First-principles data

Q: What does DFT-PBEsol give for MgZnGe₂O₆ (space group #146) (uniaxially strained by -2.4% along [11-20], zero transverse strain)?
A: The energy relative to the unstrained cell is 6.761 meV/atom and the uniaxial stress, positive in tension is -8.986 GPa.

Task: estimate the DFT-PBE result for LuSc₃O₆ (space group #146).
Answer: formation energy -3.54 eV/atom

Q: What does DFT-PBEsol give for TaVO₄ (space group #65)?
A: The magnetic moment is 0.32 μB/atom.

Q: What does DFT-PBEsol give for Ga₂PAs (space group #160)?
A: The density is 4.771 g/cm³, the mean distance to the nearest neighbour is 2.384 Å, the lattice constant a is 3.923 Å, the lattice constant c is 38.44 Å and the mean distance from the Ga site to its 4 nearest neighbours is 2.403 Å.

Q: What does PBE+U give for Na₂Tl₂Fe₂O₇ (space group #164)?
A: The magnetic moment is 0.46 μB/atom.

Q: What does MACE-MPA-0 (machine-learned potential) give for V₄Ni₄GaSi₃ (space group #215)?
A: The bulk modulus is 152 GPa.

Q: What does RPBE give for GeBiSbTe4 (space group C2/m) (-1.6% biaxial strain in the (001) plane) (remark: doubtful: the average over energy may be far from the value at the Fermi level itself, and can even change the other way)?
A: The density of states within about 0.4 eV of the Fermi level is 0.436 states/eV per atom.

In the lab, unstrained SrSnO3 (Pnma) shows a volume of 13.07 Å³/atom (diffraction).
Task: estimate the rigid-ion Morse (force field) result for SrSnO₃ (space group #74) (+1.5% isotropic strain within the (001) plane).
Answer: volume 13.7 Å³/atom

Q: What does DFT-r2SCAN give for Co₉S₈ (space group #225) (+1.5% isotropic strain within the (110) plane)?
A: The density of states within about 0.4 eV of the Fermi level is 0.436 states/eV per atom, the energy relative to the unstrained cell is 4.485 meV/atom and the mean in-plane stress, positive in tension is 3.654 GPa.

Q: What does DFT (LDA) give for Sr₂MnReBi₄ (space group #119)?
A: The formation energy is -0.07 eV/atom.

Task: estimate the HSE06@PBE result for Cs₂CdPbBr₆ (space group #123) (+3% biaxial (100) strain at constant perpendicular cell length).
Answer: computed band gap 1.54 eV

Task: estimate the DFT-r2SCAN result for Sr₂ZrTiO₆ (space group #25) (fixed Ba₂ZrTiO₆ cell).
Answer: computed smallest direct gap 3.132 eV

As measured, unstrained BaCoSO (orthorhombic, BaZnSO type, Cmcm) has an ordered moment of 2.75 μB (for Co, neutron powder diffraction).
Q: What does DFT-PBEsol give for BaCoSO (space group Cmcm) (+2.25% uniaxial strain along [010])?
A: The density of states within about 0.2 eV of the Fermi level is 0.642 states/eV per atom, the largest spin moment on one atom is 2.200 μB, the energy relative to the unstrained cell is 1.919 meV/atom and the uniaxial stress, positive in tension is 1.519 GPa.

Q: What does PET-OMAD-S (machine-learned potential) give for Au₆SnGe (space group #25)?
A: The lowest optical phonon at the zone centre (negative if imaginary) is 40.85 cm⁻¹.

Q: What does MACE-MPA-0 (machine-learned potential) give for Hg₂STe (space group #123)?
A: The formation energy is 0.04 eV/atom.

Task: estimate the DFT (LDA) result for BaBiO2Cl (space group Cmcm) (+2% biaxial strain in the (001) plane, other dimensions held) (remark: without LO-TO splitting).
Answer: highest zone-center phonon 555 cm-1